When NbRuCoAl (P4mm) is calculated with PBEsol, the calculated band gap is 0.0 eV.
We ran PBEsol on KLaTiBiO6 (F-43m) and found that its calculated band gap is 0.0 eV.
When YAlO3 (R-3c) (+3.38% shear strain between [0001] and [1-100]) is calculated with GLLB-SC, the calculated band gap is 8.2 eV.
We ran LDA on stannous oxide (SnO) (Cmc21) and found that its calculated band gap is 1.1 eV. In the lab, SnO (P4/nmm) shows a band gap of 0.7 eV.
We ran LDA (VWN) on ZrTl (P4/nmm) and found that its calculated band gap is 0.0 eV.
When Al6N2As3Sb (P3m1) is calculated with PBE0, the calculated band gap is 0.0 eV.
We ran PBEsol on FeSb2 (Pnnm) (-2.25% biaxial strain in the (010) plane) and found that its calculated band gap is 0.0 eV. In experiments on unstrained FeSb2 (Pnnm), the band gap is 0.05 eV.
We ran HSE06@PBE on MgHf2O5 (Cmcm) and found that its calculated band gap is 6.6 eV.
When HfZr3S8 (P-4m2) is calculated with r2SCAN+rVV10, the calculated band gap is 1.2 eV.
When monoclinic silver(I) carbonate (ε_biax = +4.5% in the (100) plane) is calculated with PBEsol, the calculated band gap is 0.3 eV. Measurements on unstrained Ag2CO3 (monoclinic, P21/m) find a band gap of 2.5 eV.
When tetragonal PTO (ε_biax = +1.2% in the (100) plane) is calculated with GW (G₀W₀@PBE) (remark: doubtful: the step to a band edge, which was taken from another method's bands, may not hold here), the calculated band gap is 3.6 eV.
When HfZrTi2O8 (Pm) is calculated with PBE, the calculated band gap is 2.8 eV.
When MgZn2O3 (P3m1) (ε_biax = -1.5% in the (10-10) plane) is calculated with HSE06@PBE, the calculated band gap is 3.0 eV. In the lab, MgZn2O3 (alloy, P63mc) shows a band gap of 3.99 eV (film, optical transmission).
We ran HSE06 on a nanosheet of BiSbSe3 and found that its calculated band gap is 1.1 eV.
When caesium bismuthide (Cs3Bi) (Fm-3m) (pressurized to 2 GPa) is calculated with HSE06, the calculated band gap is 1.4 eV. Experiment gives Cs3Bi (phase not stated) at ambient pressure a band gap of 0.5 eV.
When ZrCr2N3 (I4/mmm) is calculated with r2SCAN (remark: not the ground state), the calculated band gap is 0.0 eV.